- CsLiNb2Se6 in #155: PET-MAD-S 1.6 (machine-learned potential) average volume per atom 25.4 Å³ per atom
- Pt in Fm-3m: WC average volume per atom 15.2 Å³ per atom; vs observed: volume 15.09 Å³/atom (diffraction)
- ZrGeSi4N8 in #6: PET-OMat-S (machine-learned potential) average volume per atom 12.0 Å³ per atom
- InGaTe2 in #140, +3.6% biaxial strain in the (001) plane: DFT (PBE) average volume per atom 32.7 Å³ per atom
- NaSH in #129: PBEsol+D3(BJ) average volume per atom 16.7 Å³ per atom
- Pb2SbI in P3m1: DFT (PBEsol) average volume per atom 39.5 Å³ per atom
- SnWO5 in #107, at 6 GPa: BLYP average volume per atom 18.7 Å³ per atom
- CaPbZr2O6 in #25, at 2.5 GPa: DFT (PBE) average volume per atom 14.4 Å³ per atom
- Sn2Si4CGe5 in #156: DFT (PBE) average volume per atom 22.4 Å³ per atom
- B2Te5 in #87: PET-OMAD-S (machine-learned potential) average volume per atom 25.4 Å³ per atom
- Co3Ni2Si10 in #12, -1% uniaxial strain along [100]: DFT (PBEsol) average volume per atom 12.6 Å³ per atom
- SnSi3C2Ge2 in #6, at 10 GPa: DFT (PBEsol) average volume per atom 14.3 Å³ per atom
- LaMn4Al8 in #139, -1.5% biaxial strain in the (001) plane: DFT (PBEsol) average volume per atom 15.1 Å³ per atom
- Ba3SrTa2O9 in #164, +1.6% biaxial strain in the (11-20) plane: PET-MAD-S 1.6 (machine-learned potential) average volume per atom 15.8 Å³ per atom; vs observed: unstrained Ba3SrTa2O9 (P63/mmc): volume 16.34 Å³/atom (diffraction)
- Ge3Sn3Si2 in #8, at 1.5 GPa: vdW-DF2 average volume per atom 30.9 Å³ per atom
- Ga3PAs2 in #8, Imm2 order: DFT (r2SCAN) average volume per atom 21.9 Å³ per atom